| Compound | Symmetry | System | Method | Remark | Result | experiment |
|---|---|---|---|---|---|---|
| La2Mn4Sn4Y | Immm, orthorhombic | - | HSE06 hybrid DFT | not the ground state | volume 24.8 Å³/atom | - |
| FeIrLaSn2 | I-4m2, tetragonal | - | r2SCAN meta-GGA | not the ground state | volume 22.4 Å³/atom | - |
| BrCl3Sn | Pmn21, orthorhombic | at 2 GPa | rev-vdW-DF2 | - | hole mass (harmonic mean over directions) 1.503 m_e | - |
| HgPbSe2 | I-42d, tetragonal | - | DFT-LDA | - | electron effective mass 0.41 m_e | - |
| C18H8N4Te2 | C2/m, monoclinic | +2% biaxial strain in the (001) plane | rVV10 | - | volume 11.3 Å³/atom | - |
| Cu3Ir2Mo3 | R32, rhombohedral | - | MACE-MPA-0 (machine-learned potential) | - | volume 14.3 Å³/atom | - |
| Sr2Mg2SiSn | P21/m | - | PET-OMAD-S (machine-learned potential) | without LO-TO splitting | highest zone-center phonon 270 cm-1 | - |
| OPRuY | P4/nmm, tetragonal | +1% biaxial strain in the (001) plane, other dimensions held | GGA-PBEsol | - | density of states within about 0.2 eV of the Fermi level 0.318 states/eV per atom; energy relative to the unstrained cell 3.228 meV/atom; mean in-plane stress, positive in tension 3.482 GPa | - |
| BiCsSr | P4/nmm, tetragonal | - | GGA-PBEsol | without LO-TO splitting | highest zone-center phonon 126 cm-1 | - |
| Be3Pb3S2Se4 | Cm, monoclinic | - | DD-r2SCANH | - | onset of strong absorption (10 per μm) 2.668 eV; reflectance at 589 nm 25.04 %; refractive index at 589 nm 3.003; extinction coefficient at 589 nm 0.003; refractive index at 193 nm 2.120; extinction coefficient at 193 nm 2.021 | - |
| Ag2CuSiTe4 | I-42m, tetragonal | - | MACE-MPA-0 (machine-learned potential) | - | bulk modulus 40 GPa | - |
| C10F8 | P21/c | +2.4% uniaxial strain along [010] | HSE06+D3(BJ) | - | volume 12.8 Å³/atom | unstrained C10F8 (P21/c): volume = 11.76 Å³/atom (100 K, diffraction) |